We ran PBEsol on Ni2Au in Fd-3m and found that its electron-phonon coupling constant λ is 0.166 and its electrons' mean free path at 300 K is 9.787 nm.
When ScSe (Fm-3m) is measured, the volume is 20.09 Å³/atom (diffraction). When ScSe in P-6m2 is calculated with r2SCAN, the volume is 20.7 Å³ per atom.
When MoAlB4 in P6/mmm (-0.8% uniaxial deformation along [1-100]) is calculated with r2SCAN (remark: without LO-TO splitting), the highest zone-center phonon frequency is 927 cm⁻¹.
When 3R-NbS2 in R3m is calculated with HSEsol, the density of states within about 0.2 eV of the Fermi level is 0.734 states/eV per atom and the mean Fermi velocity is 2.805 10⁵ m/s.
We ran B3PW91 on chalcopyrite MgSiAs2 in I-42d (-3% biaxial strain in the (001) plane) and found that its volume is 23.0 Å³ per atom.
We ran PBEsol on Sr2PdAgP2 in P-6m2 and found that its lowest optical phonon at the zone centre (negative if imaginary) is 75.46 cm⁻¹, its resistivity from phonons at 300 K (in the basal plane) is 11.32 μΩ cm, its resistivity from phonons at 300 K (along c) is 5178 μΩ cm, its electron-phonon coupling constant λ is 0.224 and its electrons' mean free path at 300 K is 19.01 nm.
When BaCoCu2O4 in P4/mmm (with the lattice vectors of SrCoCu2O4) is calculated with PBEsol, the density of states within about 0.2 eV of the Fermi level is 0.691 states/eV per atom, the spin polarisation near the Fermi level is -76.46 % and the largest spin moment on one atom is 1.316 μB.
We ran PBEsol on CsK2Ag3C6 in C2/m (remark: doubtful: it relaxed to a cell whose proportions differ from the given one's by over 8%) and found that its mean electronic relative permittivity is 3.433 and its long-wavelength refractive index (mean over directions) is 1.853.
We ran SevenNet-0 (machine-learned potential) on Hf2ZrRh in P4/mmm and found that its shear modulus (Hill average) is 7.71 GPa, its Young's modulus (Hill average) is 22.62 GPa, its elastic constant C11 is 143.6 GPa, its elastic constant C12 is 122.5 GPa, its elastic constant C13 is 103.3 GPa and its elastic constant C33 is 108.0 GPa.
When Pd4SnBi in F-43m is calculated with WC, the density of states within about 0.2 eV of the Fermi level is 1.093 states/eV per atom.
When Sn3SiS8 in P-4 is calculated with r2SCAN, the density is 3.284 g/cm³, the mean distance to the nearest neighbour is 2.291 Å, the lattice constant a is 5.775 Å, the lattice constant c is 9.711 Å, the mean distance from Si to its 4 nearest neighbours is 2.131 Å and the mean distance from Sn to its 4 nearest neighbours is 2.413 Å.
When Ru2Co2Ni in P2/m ((001) biaxial strain, ε_∥ = -3%, ε_⊥ = 0) is calculated with PBEsol, the density of states within about 0.2 eV of the Fermi level is 1.191 states/eV per atom, the spin polarisation near the Fermi level is -23.55 %, the largest spin moment on one atom is 1.690 μB, the energy relative to the unstrained cell is 47.92 meV/atom and the mean in-plane stress, positive in tension is -23.66 GPa.